First-principles data

With mBEEF, we obtain for orthorhombic NbVO5 (space group Ama2) ((001)-plane biaxial strain: +3.6%, cell clamped out of plane) a calculated bandgap energy of 2.29 eV.

Calculations on hexagonal Pd2AgZn6 (space group P-62m) with vdW-DF3-opt2 yield a calculated bandgap energy of 0.00 eV.

With HSE, we obtain for cubic SrPdF6 (space group Fm-3m) ((001)-plane biaxial strain: +3%, cell clamped out of plane) a calculated bandgap energy of 4.42 eV.

With vdW-DF2, we obtain for cubic TiCoCuSn (space group F-43m) a calculated bandgap energy of 0.00 eV.

Calculations on trigonal Hf2VSe4Te2 (space group P3m1) with rVV10+SOC yield a calculated bandgap energy of 0.00 eV.

With GGA-PBEsol, we obtain for orthorhombic VWRhPt (space group Pmmm) (sheared by +3% between the [100] and [001] axes) a calculated bandgap energy of 0.00 eV.

With HSE, we obtain for monoclinic Cd2Zn2Se3Te (space group Pm) (sheared by +2.25% between the [001] and [010] axes) a calculated bandgap energy of 1.63 eV.

With HSE, we obtain for CdZnSe2 (space group Pmc21) a calculated bandgap energy of 1.82 eV. Experimentally, CdZnSe2 (alloy, F-43m) has a band gap of 2.1 eV (experimental value quoted from Adachi's 2009 compilation).